Calculated properties

1. SnSi3Ge4 [#25], substitutional In impurity at the Si site (InSi) (site 2 of 2), 16.7% In: DFT (PBEsol) lattice constant a 4.073 Å, lattice constant b 7.968 Å, lattice constant c 5.828 Å, mean distance from the doped site to its 4 nearest neighbours 2.582 Å, change in volume per atom 3.578 %
2. PbMgSeTe [#160]: DFT (PBE) lattice constant a 4.271 Å, lattice constant c 21.38 Å
3. VTaC2 [I41/amd], Mn substituting for Ta, 1 in 8: DFT (PBEsol) lattice constant a 4.287 Å, lattice constant c 8.531 Å, mean distance from the doped site to its 6 nearest neighbours 2.091 Å, change in volume per atom -1.644 %
4. YSc2InN4 [Pmm2], C substituting for N (site 1 of 4), under +2% of biaxial strain in the (001) plane (on the ordered crystal's own axes), 6.25% C: DFT (PBEsol) lattice constant a 3.331 Å, lattice constant b 4.715 Å, lattice constant c 6.477 Å, mean distance from the doped site to its 6 nearest neighbours 2.348 Å, change in volume per atom 0.244 %
5. SnGe [#129], substitutional As impurity at the Ge site (AsGe), 1 in 16: DFT (PBE) lattice constant a 3.478 Å, lattice constant c 7.785 Å, mean distance from the doped site to its 9 nearest neighbours 2.994 Å, change in volume per atom -1.606 %
6. Ga4TeSe3 [#156]: PBE+D3(BJ) lattice constant a 3.856 Å, lattice constant c 16.12 Å
7. GaAlAsBi [#160]: DFT (PBE) lattice constant a 4.314 Å, lattice constant c 21.19 Å, density 5.552 g/cm³, mean distance to the nearest neighbour 2.568 Å, shortest distance between two atoms 2.484 Å
8. SiSn [I-4m2], Ga substituting for Sn (next to 2 Si and 2 Sn), 6.67% Ga: DFT (PBEsol) lattice constant a 4.158 Å, lattice constant c 18.22 Å, mean distance from the doped site to its 4 nearest neighbours 2.513 Å, change in volume per atom -1.530 %
9. CdMnO2 [R-3m], Al substituting for Mn, 1 in 7: DFT (PBE) (remark: not the ground state) lattice constant a 3.238 Å, lattice constant c 16.22 Å, mean distance from the doped site to its 6 nearest neighbours 2.000 Å, change in volume per atom -0.830 %
10. OsFeSb3As [Pm], P substituting for Sb (next to 2 Fe, 1 Os and 3 Sb), 16.7% P: DFT (PBEsol) lattice constant a 5.632 Å, lattice constant b 3.071 Å, lattice constant c 6.340 Å, mean distance from the doped site to its 6 nearest neighbours 2.635 Å, change in volume per atom -4.768 %
11. TiCoLi2O4 [#12]: DFT (PBE) lattice constant a 9.898 Å, lattice constant b 2.942 Å, lattice constant c 5.118 Å, β of the conventional cell 100.1 °
12. GaAl2P2As [#44]: DFT (PBE) lattice constant a 3.949 Å, lattice constant b 3.950 Å, lattice constant c 16.72 Å, density 3.317 g/cm³, mean distance to the nearest neighbour 2.406 Å, shortest distance between two atoms 2.392 Å
13. NiPdSi2 [#11]: DFT (PBEsol) lattice constant a 5.352 Å, lattice constant b 3.389 Å, lattice constant c 5.837 Å, density 6.942 g/cm³, mean distance to the nearest neighbour 2.327 Å, β of the conventional cell 90.44 °
14. In2Sc3N5 [#12]: DFT (PBE) lattice constant a 10.75 Å, lattice constant b 3.249 Å, lattice constant c 7.911 Å
15. GaInSbAs [#156]: DFT (PBEsol) lattice constant a 4.293 Å, lattice constant c 7.135 Å, density 5.559 g/cm³, mean distance to the nearest neighbour 2.608 Å, shortest distance between two atoms 2.577 Å
16. NbTaC2 [#187]: DFT (PBEsol) lattice constant a 3.025 Å, lattice constant c 5.712 Å
17. PdPt3GeSi3 [#6], substitutional Al impurity at the Si site (AlSi) (next to 2 Ge, 1 Pd and 5 Pt), 8.33% Al: DFT (PBEsol) lattice constant a 5.617 Å, lattice constant b 3.586 Å, lattice constant c 6.038 Å, mean distance from the doped site to its 8 nearest neighbours 2.654 Å, change in volume per atom 0.192 %
18. Ti2S3Se [#8]: PBE+D3(BJ) lattice constant a 11.84 Å, lattice constant b 3.338 Å, lattice constant c 5.784 Å, density 3.990 g/cm³, mean distance to the nearest neighbour 2.433 Å, β of the conventional cell 99.34 °
19. MgSe2O5 [#60]: r2SCAN meta-GGA lattice constant a 6.826 Å, lattice constant b 10.38 Å, lattice constant c 6.014 Å
20. Al6NbTa [#123]: DFT (PBE) lattice constant a 3.854 Å, lattice constant c 8.601 Å
21. SnBiSbS4, sheet: DFT (PBE) lattice constant a 4.020 Å, height between the outermost atoms 9.979 Å
22. AlInPSb [#156]: DFT (PBE) lattice constant a 4.253 Å, lattice constant c 7.135 Å
23. WC-type WN, substitutional S impurity at the N site (SN), 1 in 18: DFT (PBEsol) lattice constant a 2.870 Å, lattice constant c 2.901 Å, mean distance from the doped site to its 6 nearest neighbours 2.324 Å, change in volume per atom 2.441 %
24. Pt5InP [P4/mmm]: DFT (PBEsol) lattice constant a 3.947 Å, lattice constant c 6.977 Å; vs observed: a = 3.95, c = 6.981 Å (powder, Rietveld refinement)
25. AlBAs2 [I212121], P substituting for As (site 1 of 3), 1 in 16: DFT (PBEsol) lattice constant a 5.229 Å, lattice constant b 5.355 Å, lattice constant c 20.23 Å, mean distance from the doped site to its 2 nearest neighbours 2.022 Å, change in volume per atom -0.889 %
26. Sn4SiGe3 [#156], under +3% of biaxial strain in the (0001) plane (on the ordered crystal's own axes): DFT (PBEsol) lattice constant a 4.414 Å, lattice constant c 13.95 Å
27. Al2GaN3 [#8], substitutional Sc impurity at the Al site (ScAl) (site 2 of 4), 1 in 12: r2SCAN meta-GGA lattice constant a 11.53 Å, lattice constant b 3.159 Å, lattice constant c 7.450 Å, mean distance from the doped site to its 4 nearest neighbours 2.060 Å, change in volume per atom 1.936 %
28. Sn2Au3Ni3 [#166]: r2SCAN meta-GGA lattice constant a 4.316 Å, lattice constant c 24.15 Å
29. SrBaO2 [#123]: DFT (PBE) lattice constant a 3.837 Å, lattice constant c 5.419 Å, density 5.347 g/cm³, mean distance to the nearest neighbour 2.710 Å, shortest distance between two atoms 2.710 Å
30. AlIn3P3As [#160]: DFT (PBE) lattice constant a 8.327 Å, lattice constant c 10.23 Å
31. rock-salt YN [Fm-3m]: DFT (PBE) lattice constant a 4.906 Å, density 5.790 g/cm³, mean distance to the nearest neighbour 2.453 Å, mean distance from Y to its 6 nearest neighbours 2.453 Å; vs observed: a = 4.894 Å (diffraction), density 5.887 g/cm³ (X-ray)
32. Si12CN15 [#143]: DFT (PBEsol) lattice constant a 7.811 Å, lattice constant c 5.638 Å